DFT results

At the DFT (PBEsol) level, Ti2TaVN2 (space group P4mm) (-0.5% biaxial strain in the (100) plane) shows a reflectance at 589 nm of 54.09 %, a real part of the complex refractive index at 589 nm of 2.854, an extinction coefficient κ (λ = 589 nm) of 3.165, a real part of the complex refractive index at 193 nm of 1.576 and an extinction coefficient κ (λ = 193 nm) of 2.261.
At the r2SCAN meta-GGA level, Ta2HfVC3 (space group Cm) shows a reflectance at 589 nm of 51.73 %, a real part of the complex refractive index at 589 nm of 3.524 and a real part of the complex refractive index at 193 nm of 2.067.
According to OFR2, Sn2Sc2Ba2O (space group I4/mmm, tetragonal) has a reflectance at 589 nm of 42.55 %, an extinction coefficient κ (λ = 589 nm) of 2.202, a real part of the complex refractive index at 193 nm of 1.130 and an extinction coefficient κ (λ = 193 nm) of 1.687.
At the DFT (PBEsol) level, AuCu5P (space group P4/mmm) shows a reflectance at 589 nm of 65.95 %, a real part of the complex refractive index at 589 nm of 1.753, an extinction coefficient κ (λ = 589 nm) of 3.607 and an extinction coefficient κ (λ = 193 nm) of 1.683.
According to DFT (PBEsol), Al2Ru (space group I4/mmm, tetragonal) ([110] axis strained uniaxially by -2%) has a reflectance at 589 nm of 44.72 %, a real part of the complex refractive index at 589 nm of 4.846, an extinction coefficient κ (λ = 589 nm) of 0.944, a real part of the complex refractive index at 193 nm of 2.236 and an extinction coefficient κ (λ = 193 nm) of 2.873.
At the DFT (PBEsol) level, Co3Mo (space group Pmmn, orthorhombic) shows a reflectance at 589 nm of 68.14 %, a real part of the complex refractive index at 589 nm of 4.940, an extinction coefficient κ (λ = 589 nm) of 5.170, a real part of the complex refractive index at 193 nm of 0.875 and an extinction coefficient κ (λ = 193 nm) of 2.376.
According to rev-vdW-DF2, TiSe5 (space group Cmcm, orthorhombic) ((010) in-plane biaxial strain of +2.4%, no out-of-plane cell relaxation) has a reflectance at 589 nm of 42.97 %, a real part of the complex refractive index at 589 nm of 2.526, an extinction coefficient κ (λ = 589 nm) of 2.299, a real part of the complex refractive index at 193 nm of 1.190 and an extinction coefficient κ (λ = 193 nm) of 1.264.
At the r2SCAN meta-GGA level, NbInP2O8 (space group C2/m, monoclinic) (at 3 GPa) (remark: doubtful: the result may have an error that comes from the set-up or the analysis) shows a reflectance at 589 nm of 11.95 %, a real part of the complex refractive index at 589 nm of 1.847 and an extinction coefficient κ (λ = 589 nm) of 0.534.
At the r2SCAN meta-GGA level, IrV5 (space group Cmmm, orthorhombic) (at 6 GPa) shows a reflectance at 589 nm of 62.67 %, a real part of the complex refractive index at 589 nm of 3.481, an extinction coefficient κ (λ = 589 nm) of 4.150, a real part of the complex refractive index at 193 nm of 1.064 and an extinction coefficient κ (λ = 193 nm) of 2.615.
At the OFR2 level, Hf2RhAu3 (space group P4mm) shows a reflectance at 589 nm of 44.92 %, a real part of the complex refractive index at 589 nm of 4.104, an extinction coefficient κ (λ = 589 nm) of 1.937, a real part of the complex refractive index at 193 nm of 1.526 and an extinction coefficient κ (λ = 193 nm) of 2.513.
According to rVV10, Ag2GeSSe2 (space group Cmc21, orthorhombic) has a reflectance at 589 nm of 32.05 %, a real part of the complex refractive index at 589 nm of 3.269, an extinction coefficient κ (λ = 589 nm) of 1.009, a real part of the complex refractive index at 193 nm of 2.049 and an extinction coefficient κ (λ = 193 nm) of 1.867.
At the DFT (PBEsol) level, OsWKO6 (space group P312, trigonal) shows a reflectance at 589 nm of 28.07 %, a real part of the complex refractive index at 589 nm of 3.149, an extinction coefficient κ (λ = 589 nm) of 0.545, a real part of the complex refractive index at 193 nm of 2.222 and an extinction coefficient κ (λ = 193 nm) of 0.837.
At the revTPSS level, SbRuO3 (space group Pm-3m, cubic) (remark: doubtful) shows a reflectance at 589 nm of 56.13 %, a real part of the complex refractive index at 589 nm of 1.656 and an extinction coefficient κ (λ = 589 nm) of 2.836.
According to rev-vdW-DF2, niobium metal ((110) in-plane biaxial strain of +1.6%, no out-of-plane cell relaxation) has a reflectance at 589 nm of 55.43 %, a real part of the complex refractive index at 589 nm of 3.361, an extinction coefficient κ (λ = 589 nm) of 3.338, a real part of the complex refractive index at 193 nm of 0.644 and an extinction coefficient κ (λ = 193 nm) of 2.591. As measured, unstrained Nb (Im-3m) has a refractive index of 2.92 (at 527.6 nm).
According to rev-vdW-DF2, GaSb3S3Te3 (space group Pm) (-1% uniaxial strain along [010]) has a reflectance at 589 nm of 59.44 %, a real part of the complex refractive index at 589 nm of 4.454, an extinction coefficient κ (λ = 589 nm) of 3.765, a real part of the complex refractive index at 193 nm of 1.322 and an extinction coefficient κ (λ = 193 nm) of 1.689.
According to G0W0+BSE, cubic lead titanium oxide has a reflectance at 589 nm of 22.65 % and a real part of the complex refractive index at 589 nm of 2.816. As measured, PbTiO3 (P4mm) has a refractive index of 2.668 (ceramic, at 633 nm, 300 K, ellipsometry).
According to DFT (PBEsol), beta-mercuric sulfide ([110] axis strained uniaxially by +3.6%) has a reflectance at 589 nm of 31.01 %, a real part of the complex refractive index at 589 nm of 3.182, an extinction coefficient κ (λ = 589 nm) of 0.980, a real part of the complex refractive index at 193 nm of 2.124 and an extinction coefficient κ (λ = 193 nm) of 1.225. Experimentally, unstrained HgS (F-43m) has a refractive index of 3.37 (at 589 nm, 4-coordinate polymorph).
At the HSE06+BSE level, ZrBiLaPbO6 (space group R3, rhombohedral) shows a reflectance at 589 nm of 18.06 % and a real part of the complex refractive index at 589 nm of 2.478.
At the r2SCAN+D3(BJ) level, HfS5 (space group Cmcm, orthorhombic) (at the lattice parameters of TiS5) (remark: doubtful) shows a reflectance at 589 nm of 36.37 % and an extinction coefficient κ (λ = 589 nm) of 1.780.
At the r2SCAN meta-GGA level, Zn2CuBa (space group Cmcm, orthorhombic) shows a reflectance at 589 nm of 60.35 %, a real part of the complex refractive index at 589 nm of 1.597, an extinction coefficient κ (λ = 589 nm) of 3.060, a real part of the complex refractive index at 193 nm of 0.842 and an extinction coefficient κ (λ = 193 nm) of 1.441.
According to v2-sregTM, Pt4Zr2HfAs4 (space group Pm, monoclinic) has a reflectance at 589 nm of 50.33 %, a real part of the complex refractive index at 589 nm of 4.100, an extinction coefficient κ (λ = 589 nm) of 2.647, a real part of the complex refractive index at 193 nm of 2.093 and an extinction coefficient κ (λ = 193 nm) of 2.131.
According to r2SCAN meta-GGA, Zn4PbSe5 (space group I4/mmm, tetragonal) has a reflectance at 589 nm of 41.92 %, a real part of the complex refractive index at 589 nm of 4.161, an extinction coefficient κ (λ = 589 nm) of 1.423, a real part of the complex refractive index at 193 nm of 1.278 and an extinction coefficient κ (λ = 193 nm) of 2.061.
At the DFT (PBEsol) level, FeCaSrGeO6 (space group F-43m, cubic) shows a reflectance at 589 nm of 38.12 %, a real part of the complex refractive index at 589 nm of 1.959, an extinction coefficient κ (λ = 589 nm) of 1.977, a real part of the complex refractive index at 193 nm of 2.085 and an extinction coefficient κ (λ = 193 nm) of 0.672.
According to r2SCAN-L, Mn2WGe (space group P4/mmm, tetragonal) ((001)-plane biaxial strain: +2.25%) has a reflectance at 589 nm of 62.08 %, a real part of the complex refractive index at 589 nm of 3.584, an extinction coefficient κ (λ = 589 nm) of 4.098, a real part of the complex refractive index at 193 nm of 1.478 and an extinction coefficient κ (λ = 193 nm) of 2.754.
At the r2SCAN meta-GGA level, GaZnAg6 (space group P-6m2, hexagonal) (at 9 GPa) shows a reflectance at 589 nm of 82.94 %, a real part of the complex refractive index at 589 nm of 0.891, an extinction coefficient κ (λ = 589 nm) of 4.160 and an extinction coefficient κ (λ = 193 nm) of 1.486.
According to TASK, Hf2VPb (space group P4/mmm) has a reflectance at 589 nm of 49.76 %, a real part of the complex refractive index at 589 nm of 3.123, an extinction coefficient κ (λ = 589 nm) of 2.804, a real part of the complex refractive index at 193 nm of 1.454 and an extinction coefficient κ (λ = 193 nm) of 2.404.
At the MS-PBEl level, Au5Pd4 (space group C2/m, monoclinic) shows a reflectance at 589 nm of 63.93 %, a real part of the complex refractive index at 193 nm of 1.524 and an extinction coefficient κ (λ = 193 nm) of 1.503.
At the WC level, NiRu7 (space group P-6m2) (-1.5% biaxial strain in the (10-10) plane) shows a reflectance at 589 nm of 70.62 %, a real part of the complex refractive index at 589 nm of 4.826, an extinction coefficient κ (λ = 589 nm) of 5.637, a real part of the complex refractive index at 193 nm of 0.751 and an extinction coefficient κ (λ = 193 nm) of 2.646.
At the DFT (PBEsol) level, Sn5GaMg4 (space group P4/mmm, tetragonal) ([110] axis strained uniaxially by +2%) shows a reflectance at 589 nm of 75.94 %, a real part of the complex refractive index at 589 nm of 2.513, an extinction coefficient κ (λ = 589 nm) of 5.425, a real part of the complex refractive index at 193 nm of 0.211 and an extinction coefficient κ (λ = 193 nm) of 1.960.
At the DFT (PBEsol) level, MnFe4Co4Ni (space group P4mm) (on the lattice of MnFe4Pt4Ni) shows a reflectance at 589 nm of 61.33 %, a real part of the complex refractive index at 589 nm of 3.140, an extinction coefficient κ (λ = 589 nm) of 3.917, a real part of the complex refractive index at 193 nm of 1.061 and an extinction coefficient κ (λ = 193 nm) of 1.848.
According to DFT (PBEsol), Cu5Ta (space group P4/mmm, tetragonal) has a reflectance at 589 nm of 71.69 %, a real part of the complex refractive index at 589 nm of 1.603, an extinction coefficient κ (λ = 589 nm) of 3.984 and an extinction coefficient κ (λ = 193 nm) of 2.159.
According to r2SCAN meta-GGA, In2PdAgZr2Mg2 (space group P-4m2, tetragonal) has a reflectance at 589 nm of 45.88 %, a real part of the complex refractive index at 589 nm of 2.735, an extinction coefficient κ (λ = 589 nm) of 2.503, a real part of the complex refractive index at 193 nm of 1.365 and an extinction coefficient κ (λ = 193 nm) of 2.527.